Computed values

Pt4Hf3Si4 (space group Immm) by r²SCAN → N(E_F) 0.17 per eV per atom
Na3AsSe4 (space group I-43m) by r2SCAN+rVV10 → η_Q(Se) 0.00
CoNiPd2As2 (space group Ibam) by r²SCAN → N(E_F) 0.41 per eV per atom
RbTaSiS5 (space group P-1) by r2SCAN+rVV10 → energy above hull (E_hull) 0.0 meV/atom, atomization energy per atom 4.82 eV/atom, density 3.91 g/cc, formation energy per atom including spin-orbit coupling -1.146 eV/atom
half-Heusler PtScSb by r2SCAN shifted to the HSE06 gap → zero-frequency electronic refractive index 3.88, high-frequency dielectric constant 15.1, n(589 nm) 4.93, photon energy at which the direct absorption coefficient reaches 1 μm⁻¹ 1.33 eV, theoretical absorption onset energy minus bandgap 0.38 eV, photon energy at which the direct absorption coefficient reaches 10 μm⁻¹ 1.68 eV
C11H12N2S (space group P-1) by r2SCAN+rVV10 → theoretical minimum direct band gap 3.64 eV
Au2Gd4O9 (space group Pbcn) by r²SCAN → atomic volume 13.8 Å³ per atom [measured: volume = 14.50 Å³/atom (diffraction)]
C9H12ClN (space group P-1) by r2SCAN+rVV10 → K_0 12 GPa
Bi2Pd2Ba (space group I4/mmm) by r2SCAN+rVV10 → interband ε_2 at 0.5 eV 13, interband ε_2 at 0.75 eV 21, interband ε_2 at 1 eV 12, interband ε_2 at 1.25 eV 15, interband ε_2 at 1.5 eV 17, interband ε_2 at 2 eV 11
AlFeLa (space group C2/m) by r²SCAN → maximum local spin magnetic moment μ_spin within a sphere 2.32 Bohr magnetons
CuMnF6 (space group P-1) by r2SCAN+U → magnetic moment 0.00 μ_B/atom
GaAuCa2 (space group Amm2) by r²SCAN → EFG V_zz (Ga) 5.09 ×10²¹ V/m², η_Q(Ga) 0.35, absolute value of the nuclear quadrupole coupling constant of gallium 21.0 MHz, frequency of the uppermost Ga NQR line 10.7 MHz